First-principles data

formula  symmetry  system  functional  remark  result  observed
ScOs2  P63/mmc  +1% uniaxial strain along [1-100]  r2SCAN  doubtful: the k-mesh, or the interpolation on it, may be too coarse  strain energy E<sub>s</sub> 1.096 meV/atom; uniaxial stress (+ tensile, − compressive) 1.778 GPa  -
Cd3HgZn2S6  P3m1  -  LDA  doubtful: it includes the strain energy of another functional's geometry  formation energy -0.62 eV atom⁻¹  -
trigonal Cd<sub>2</sub>Be<sub>2</sub>S<sub>3</sub>Te  P3m1  -  PBE  -  formation energy -0.53 eV atom⁻¹  -
tetragonal tungsten(VI) oxide (WO<sub>3</sub>)  P4/nmm  under uniaxial strain of +3% in the [110] direction, other dimensions fixed  PET-MAD-S 1.6 (machine-learned potential)  -  strain energy E<sub>s</sub> 17.96 meV/atom; uniaxial stress (+ tensile, − compressive) 13.33 GPa  -
monoclinic ordered Ge<sub>1.5</sub>Sn<sub>1.5</sub>N<sub>4</sub>  Cc  -  SevenNet-0 (machine-learned potential)  -  softest optical mode frequency at q = 0 (negative if unstable) 66.17 1/cm  -
InGaTe2  P4/ncc  -  SCAN  doubtful: it includes the strain energy of another functional's geometry  formation energy -0.28 eV atom⁻¹  -
trirutile-type magnesium tantalate  -  under 16 GPa  PBEsol  -  V/N 10.6 A^3/atom  MgTa2O6 (P42/mnm) at ambient pressure: volume 11.38 Å³/atom (diffraction)
rhombohedral WSTe  R3m  [0001]–[1-100] shear strain: +2.25%  GW (G₀W₀@PBE)  -  theoretical direct gap E<sub>g</sub>,dir 2.071 eV  -
rhombohedral ScLuO<sub>3</sub>  R32  -  PBEsol  doubtful: it includes the strain energy of another functional's geometry  formation energy -3.56 eV atom⁻¹  -
InGaSb2N4  P3m1  -  PBEsol  -  V/N 16.7 A^3/atom  -
tetragonal ZrNbCN  P4/mmm  -  PBEsol  -  crystal density 7.590 g/cm3; nearest-neighbor distance averaged over all atoms 2.238 Å; unit-cell edge length a 3.205 Å; lattice constant c 4.477 Å; ⟨d<sub>NN</sub>⟩ (Zr site, 6-fold coordination) 2.257 Å  -
rhombohedral ScGaBi<sub>2</sub>O<sub>6</sub>  R3  +0.8% strain applied along the [11-20] axis  CHGNet 0.3.0 (machine-learned potential)  -  strain energy E<sub>s</sub> 0.233 meV/atom; uniaxial stress (+ tensile, − compressive) 0.716 GPa  -
tetragonal ScSi<sub>2</sub>TaO<sub>8</sub>  I-4m2  under uniaxial strain of +2% in the [001] direction, other dimensions fixed  PBE  -  harmonic mean of the directional hole effective masses 2.459 m₀; strain energy E<sub>s</sub> 6.055 meV/atom; uniaxial stress (+ tensile, − compressive) 8.863 GPa  -
trigonal HfW<sub>4</sub>NbC<sub>6</sub>  P3m1  -  r2SCAN  -  average DOS within approximately ±0.4 eV of the Fermi level 0.384 states/eV per atom  -
tetragonal Ba122  -  -1.5% equibiaxial strain in (001)  PBE  doubtful  average DOS within approximately ±0.2 eV of the Fermi level 0.718 states/eV per atom; strain energy E<sub>s</sub> 3.549 meV/atom; average of the two in-plane principal stresses (tension taken as positive) -1.781 GPa  -
tetragonal ordered Sn<sub>0.1</sub>Si<sub>0.4</sub>Ge<sub>0.5</sub>  I-4  under uniaxial strain of +2% in the [100] direction, other dimensions fixed  HSE06@PBE  -  theoretical direct gap E<sub>g</sub>,dir 1.573 eV  -
TiTaNbN3  Imm2  +2.4% shear strain between [010] and [100]  PBEsol  -  average DOS within approximately ±0.2 eV of the Fermi level 0.424 states/eV per atom; strain energy E<sub>s</sub> 2.188 meV/atom; shear component of the stress tensor 2.848 GPa  -
monoclinic TiRu<sub>3</sub>O<sub>8</sub>  P2/m  -3% equibiaxial strain in (001)  r²SCAN+D3(BJ)  -  average DOS within approximately ±0.4 eV of the Fermi level 0.607 states/eV per atom  -
hexagonal MnFeAs  P-62m  +0.75% equibiaxial strain in (10-10)  PBE  -  lattice constant c 3.363 Å; crystal density 7.821 g/cm3; min. Fe–1NN distance 2.357 Å; maximum first-shell bond length around iron 2.402 Å; ε<sub>⊥</sub> (normal to the (10-10) plane) -0.693 %  unstrained MnFeAs (P-62m): a = 6.263, c = 3.544 Å (diffraction)
NbMo3N4  P-6m2  -  r2SCAN  -  DOS at the Fermi level 0.314 states/eV per atom  -
Zr3N2  R-3c  -  r2SCAN  -  unit-cell edge length a 5.649 Å; lattice constant c 15.72 Å; crystal density 6.921 g/cm3; nearest-neighbor distance averaged over all atoms 2.268 Å; min. Zr–1NN distance 2.268 Å; maximum first-shell bond length around zirconium 2.304 Å  -
trigonal Cd<sub>2</sub>MgSeTe<sub>2</sub>  P3m1  +1% equibiaxial strain in (0001)  PBE  -  ε<sub>⊥</sub> (normal to the (0001) plane) -0.778 %  -
orthorhombic TiWCoAl<sub>3</sub>  Amm2  -  SevenNet-0 (machine-learned potential)  doubtful: it relaxed to a cell whose proportions differ from the given one's by over 8%; without LO-TO splitting  ω<sub>max</sub>(Γ) 341 1/cm  -
AlCl3  -  sheet, -1% biaxial strain in its plane  r2SCAN  -  softest optical mode frequency at q = 0 (negative if unstable) 118.5 1/cm  -